MgSO$_{4}$ [Cmcm], at 2.5 GPa / GGA-PBEsol / volume per atom 11 A^3/atom; vs measured: MgSO4 (Cmcm) at ambient pressure: volume 11.03 Å³/atom (300 K, diffraction)
calcium hafnium oxide (Ca$_{3}$Hf$_{2}$O$_{7}$) [I4/mmm] / SevenNet-0 (machine-learned potential) / volume per atom 14 A^3/atom
intermetallic Zr$_{2}$Ga [I4/mcm] / r2SCAN+SOC / volume per atom 20 A^3/atom; vs measured: volume 20.39 Å³/atom (diffraction)
lanthanum platinum germanide (LaPtGe$_{3}$) [I4mm] / rev-vdW-DF2 / volume per atom 21 A^3/atom
Cu$_{2}$SiO$_{4}$ [I$\bar{4}$2d], +0.8% biaxial strain in the (001) plane / HSE / volume per atom 11 A^3/atom
zirconium oxide (ZrO$_{2}$) [P4$_{2}$/nmc] / r²SCAN / volume per atom 11 A^3/atom; vs measured: volume 11.16 Å³/atom (diffraction)
scandium tin selenide (Sc$_{2}$SnSe$_{4}$) [Fd$\bar{3}$m] / GGA-PBEsol / volume per atom 27 A^3/atom
intermetallic TiV$_{3}$Ru$_{4}$ [P4/mmm] / MACE-MPA-0 (machine-learned potential) / volume per atom 14 A^3/atom
ordered ZnSe$_{0.2}$Te$_{0.8}$ [R3m] / Stillinger-Weber (force field) / volume per atom 27 A^3/atom
CaGeF6 [R-3] / r²SCAN (remark: doubtful: two programs disagree under PBEsol) / volume per atom 14 A^3/atom
intermetallic IrRu$_{3}$ [Cmmm] / LDA / volume per atom 13 A^3/atom
W [Cccm] / SOGGA / volume per atom 16 A^3/atom; vs measured: W (Im-3m): volume 15.85 Å³/atom (298 K, diffraction)